First-principles data

When Ga5As3Sb2 [Cm] is calculated with r2SCAN meta-GGA, the theoretical widest gap near the Fermi level is 0.421 eV and the theoretical gap between filled and empty levels is 0.421 eV. As measured, GaAs0.6Sb0.4 (alloy, F-43m) has a band gap of 0.95 eV (298 K, E0 transition; flash-evaporated films and bulk samples, optical measurement).

When the neutral point defect Al_As in AlAs (supercell size: 32 atoms) is calculated with HSE06 hybrid DFT, the theoretical widest gap near the Fermi level is 1.081 eV and the theoretical gap between filled and empty levels is 0.000 eV. As measured, undoped AlAs (zincblende, F-43m) has a band gap of 2.15 eV (300 K, indirect).

We ran PBE0 on the neutral point defect V_Al (site 2 of 3) in InAl3N4 [Cm] (supercell size: 32 atoms) (remark: doubtful) and found that its theoretical widest gap near the Fermi level is 1.506 eV and its net spin moment of the cell is 1 μB.

When the point defect N_C (next to 1 Si and 3 Ti) in TiSi2C3 [P6_3mc] (dopant: N, 16.7%) is calculated with HSE06 hybrid DFT (remark: doubtful: the k-mesh, or the interpolation on it, may be too coarse), the theoretical widest gap near the Fermi level is 0.558 eV, the net spin moment of the cell is 0.440 μB and the largest spin moment on one atom is 0.360 μB.

When Br substituting for S in a sheet of GaS (1 in 18) is calculated with DFT (PBE) (remark: doubtful: the moment doesn't fit the electron count, so bands are partly filled on this k-mesh), the theoretical widest gap near the Fermi level is 1.994 eV and the theoretical gap between filled and empty levels is 0.000 eV.

We ran r²SCAN+D3(BJ) on the point defect C_N (site 4 of 4) in GaAl3N4 [P3m1] (doped with 6.25% carbon and biaxially strained by +3% in the (0001) plane) (remark: doubtful) and found that its theoretical widest gap near the Fermi level is 2.410 eV. In the lab, Al0.75Ga0.25N (alloy, wurtzite, P63mc) shows a band gap of 5.25 eV (film, 300 K, deep-UV photoluminescence).

When the point defect Bi_As (site 4 of 5) in Ga3Al2As5 [Cm] (1/15 substitution) is calculated with HSEsol, the theoretical widest gap near the Fermi level is 0.995 eV and the theoretical gap between filled and empty levels is 0.995 eV. As measured, Al0.40Ga0.60As (alloy, F-43m) has a band gap of 1.92 eV (film, 296 K, band-edge photoluminescence peak energy, composition by AES).

We ran DFT (PBEsol) on a neutral Ti vacancy in Li2TiO3 [Immm] (30-atom cell) and found that its theoretical widest gap near the Fermi level is 2.860 eV and its theoretical gap between filled and empty levels is 0.000 eV.

We ran DFT (PBEsol) on the point defect Ge_In (site 2 of 4) in In2GaAlN4 [P3m1] (1/12 substitution) and found that its theoretical widest gap near the Fermi level is 0.224 eV and its theoretical gap between filled and empty levels is 0.000 eV.

We ran DFT (PBE) on the point defect Ge_Sn in SnSi4C5 [R3m] (1/4 substitution) and found that its theoretical widest gap near the Fermi level is 1.249 eV and its theoretical gap between filled and empty levels is 1.249 eV.

We ran HSE06 hybrid DFT on the point defect N_O (3-fold site) in Na2CrO4 [Cmcm] (dopant: N, 12.5%) (remark: doubtful) and found that its theoretical widest gap near the Fermi level is 1.697 eV.

When the neutral point defect V_Ga (site 3 of 4) in Ga4TeSeS2 [P3m1] (supercell size: 32 atoms) is calculated with DFT-LDA (remark: doubtful: the moment doesn't fit the electron count, so bands are partly filled on this k-mesh), the theoretical widest gap near the Fermi level is 0.464 eV and the theoretical gap between filled and empty levels is 0.000 eV.

When In2GaAlO6 [P-6m2] is calculated with r2SCAN meta-GGA, the theoretical widest gap near the Fermi level is 2.511 eV and the theoretical gap between filled and empty levels is 2.511 eV.

When the neutral point defect V_Ga (site 1 of 3) in InGa3O6 [R3] (supercell size: 40 atoms) is calculated with B3LYP, the theoretical widest gap near the Fermi level is 1.601 eV, the theoretical gap between filled and empty levels is 1.564 eV, the net spin moment of the cell is 3 μB and the largest spin moment on one atom is 0.543 μB. In the lab, In0.5Ga1.5O3 (alloy, monoclinic beta-Ga2O3 type (dominant), C2/m) shows a band gap of 4.55 eV (film).

When a neutral N interstitial in GeSi5N8 [I-4] (28-atom cell) is calculated with PBE0 (remark: doubtful), the theoretical widest gap near the Fermi level is 3.033 eV.

When GaAl2N3 [Cm] is calculated with PBE0, the theoretical widest gap near the Fermi level is 5.220 eV and the theoretical gap between filled and empty levels is 5.220 eV. When GaAl2N3 (alloy, P63mc) is measured, the band gap is 4.87 eV (film, optical transmittance and reflectance).

When BaCaW2O8 [C2] is calculated with HSE06@PBE, the theoretical widest gap near the Fermi level is 5.963 eV and the theoretical gap between filled and empty levels is 5.963 eV.

We ran optB86b-vdW on B1 AlN and found that its theoretical widest gap near the Fermi level is 4.527 eV and its theoretical gap between filled and empty levels is 4.527 eV. When AlN (phase not stated) is measured, the band gap is 6.09 eV (10 K, strain-free).

We ran HSE06@PBE on a neutral O vacancy (next to 4 Mg and 2 Zn) in Mg5Zn2O7 [C2/m] (42-atom cell) and found that its theoretical widest gap near the Fermi level is 3.528 eV and its theoretical gap between filled and empty levels is 3.528 eV.

When Sb substituting for Si in Mg2SnSiN4 [I-4] (1 in 4) is calculated with DFT-LDA, the theoretical widest gap near the Fermi level is 1.737 eV and the theoretical gap between filled and empty levels is 0.000 eV.

When AgP2 [P2_1/c] is calculated with PBEsol0, the theoretical widest gap near the Fermi level is 1.973 eV and the theoretical gap between filled and empty levels is 1.973 eV.

When Pb2TeO5 [C2/c] is calculated with HSE06@PBE, the theoretical widest gap near the Fermi level is 3.307 eV and the theoretical gap between filled and empty levels is 3.307 eV.

When the point defect Al_Si (site 3 of 5) in SnSi5C6 [Cm] (1/10 substitution) is calculated with revTPSS, the theoretical widest gap near the Fermi level is 1.813 eV and the theoretical gap between filled and empty levels is 0.000 eV.

When the point defect Al_Ge (site 2 of 2) in 4H-GeC [P6_3mc] (biaxial ε∥ = -2% on (0001), doping level 1/16) is calculated with HSE06 hybrid DFT, the theoretical widest gap near the Fermi level is 2.546 eV and the theoretical gap between filled and empty levels is 0.000 eV.

We ran DFT-LDA on ScSi2TaO8 [I-4m2] and found that its theoretical widest gap near the Fermi level is 3.638 eV and its theoretical gap between filled and empty levels is 3.638 eV.

When a neutral H interstitial in HfZrTiGeO8 [I-4] (24-atom cell) is calculated with DFT (PBE), the theoretical widest gap near the Fermi level is 3.054 eV and the theoretical gap between filled and empty levels is 0.000 eV.

We ran r²SCAN0 on the point defect N_O in LiCrO2 [C2/m] (1/16 substitution) (remark: doubtful) and found that its theoretical widest gap near the Fermi level is 3.043 eV.

When InAlO3 [R32] is calculated with DFT (PBEsol), the theoretical widest gap near the Fermi level is 2.472 eV and the theoretical gap between filled and empty levels is 2.472 eV.

We ran HSE06@PBE on Zn2SiO4 [I-42d] and found that its theoretical widest gap near the Fermi level is 4.710 eV and its theoretical gap between filled and empty levels is 4.710 eV. Experiment gives Zn2SiO4 (willemite, R-3) a band gap of 5.4 eV.

When Ti substituting for Ta in Ta2O5 [Pbam] (1 in 8) is calculated with HSE06 hybrid DFT, the theoretical widest gap near the Fermi level is 4.027 eV and the theoretical gap between filled and empty levels is 0.000 eV. As measured, undoped Ta2O5 (phase not stated) has a band gap of 3.9 eV.

We ran HSE06 hybrid DFT on LaYO3 [P3m1] and found that its theoretical widest gap near the Fermi level is 5.634 eV and its theoretical gap between filled and empty levels is 5.634 eV.

We ran HSE06 hybrid DFT on the point defect Se_Br in CsBr [I4/mmm] (biaxial ε∥ = -1.5% on (001), doping level 1/16) and found that its theoretical widest gap near the Fermi level is 2.648 eV, its theoretical gap between filled and empty levels is 1.562 eV, its net spin moment of the cell is 1 μB and its largest spin moment on one atom is 0.514 μB. Experimentally, undoped CsBr (Pm-3m) has a band gap of 7.3 eV.